Simulation summary

Compound & Symmetry & System & Functional & Remark & Result & measured \\
\hline
BiSbSeTe$_2$ & - & freestanding sheet, -1% in-plane biaxial strain & GGA-PBE & - & minimum optical phonon frequency ω$_{min}$ at the Γ point (imaginary modes negative) 35.33 1/cm & - \\
CaMgGe & F-43m & -2% biaxial strain in the (111) plane & PBE+D3 & - & volume 24.9 Å³ per atom & - \\
L10 FeNi & P4/mmm & - & MEAM (force field) & - & volume 11.5 Å³ per atom & volume = 11.49 Å³/atom (diffraction) \\
Lu4PdGe8 & Pmm2 & - & GGA-PBEsol & - & electronic density of states near the Fermi level (within about 0.4 eV) 0.351 states/eV per atom & - \\
4H-Ag & P63/mmc & started as P63/mmc & GGA-PBEsol & - & electronic density of states near the Fermi level (within about 0.2 eV) 0.278 states/eV per atom & - \\
PdCr$_2$RuP$_4$ & P-3m1 & +1.2% (0001) biaxial strain & MACE-MPA-0 (machine-learned potential) & - & volume 13.3 Å³ per atom & - \\
Hf$_4$Sn$_2$CN & P-3m1 & - & PET-OMat-S (machine-learned potential) & - & VRH shear modulus G 77.18 GPa; VRH Young's modulus 196.4 GPa; elastic stiffness constant C$_{11}$ 224.2 GPa; elastic stiffness constant C$_{12}$ 91.91 GPa; elastic stiffness constant C$_{13}$ 102.5 GPa; elastic stiffness constant C$_{33}$ 256.0 GPa & - \\
PdNi$_6$ & R-3 & - & MACE-MPA-0 (machine-learned potential) & - & elastic stiffness constant C$_{44}$ 70.49 GPa & - \\
Ti8BiO7 & Cmmm & -1.2% biaxial strain in the (001) plane & MACE-MPA-0 (machine-learned potential) & - & energy relative to the unstrained structure 2.043 meV atom⁻¹; half-trace of the in-plane stress tensor (compression negative) -2.121 GPa & - \\
ordered In$_{0.25}$Ga$_{0.75}$Sb & R3m & under 4 GPa & HSE06 & - & calculated smallest direct gap 0.580 eV & In0.25Ga0.75Sb (alloy, F-43m) at ambient pressure: band gap = 0.5 eV (polycrystal, 300 K, electrical and optical) \\
W$_3$MoIr$_2$Cu$_2$ & Pm & - & GGA-PBEsol & - & volume 14.2 Å³ per atom & - \\
alumina & R3m & uniaxially strained by -1.2% along [0001] & PET-MAD-S 1.6+D3(BJ) (machine-learned potential) & - & minimum optical phonon frequency ω$_{min}$ at the Γ point (imaginary modes negative) 237.5 1/cm & - \\
Zr$_2$TiC & P6$_3$/mmc & +1.6% equibiaxial strain in (0001), other strain components zero & LDA & - & electronic density of states near the Fermi level (within about 0.2 eV) 0.661 states/eV per atom & - \\
LuCuSn & P6$_3$mc & -0.8% (10-10) biaxial strain & vdW-DF-C09 & - & volume 19.7 Å³ per atom & - \\
ordered Co$_2$Si$_{0.25}$Ge$_{0.75}$ & P-6m2 & under 7.5 GPa & r²SCAN & - & ΔV/V$_0$ -2.973 % & - \\
layered perovskite strontium pyroniobate & Cmc2$_1$ & - & SCAN & doubtful: it includes the strain energy of another functional's geometry & formation enthalpy -3.28 eV atom⁻¹ & - \\
NaCuO & P4/mmm & - & GGA-PBEsol & - & K$_0$ 65 GPa & - \\
Cs$_2$HgS$_2$ & Pbam & - & PBE+D3(BJ) & - & hole eff. mass (directional harmonic avg.) 3.002 m₀ & - \\
Zn6S5Te & P3m1 & - & PET-OMat-S (machine-learned potential) & - & volume 21.6 Å³ per atom & - \\
Si2N2O & Cmc21 & +3% biaxial strain in the (100) plane, other dimensions held & r²SCAN & - & hole eff. mass (directional harmonic avg.) 2.282 m₀ & - \\
ordered Si$_{0.5}$Ge$_{0.5}$ & Fm-3m & - & GGA-PBE & - & crystal density 4.639 g/cm^3; average nearest-neighbor distance ⟨d$_{NN}$⟩ 2.622 Å; lattice parameter a 5.244 Å; mean bond length between the Ge site and its 6 nearest neighbours 2.622 Å & - \\
monoclinic Ga$_2$AlInO$_6$ & Cm, monoclinic & - & MACE-MPA-0 (machine-learned potential) & - & formation enthalpy -2.20 eV atom⁻¹ & - \\
Mg$_3$Pb$_5$S$_7$Se & R3m & +1.6% (0001) biaxial strain & GGA-PBEsol & - & energy relative to the unstrained structure 3.332 meV atom⁻¹; half-trace of the in-plane stress tensor (compression negative) 1.465 GPa & - \\
GaAlN2 & P3m1 & +1.5% biaxial strain in the (0001) plane & PET-OMat-S (machine-learned potential) & - & energy relative to the unstrained structure 6.406 meV atom⁻¹; half-trace of the in-plane stress tensor (compression negative) 5.993 GPa & - \\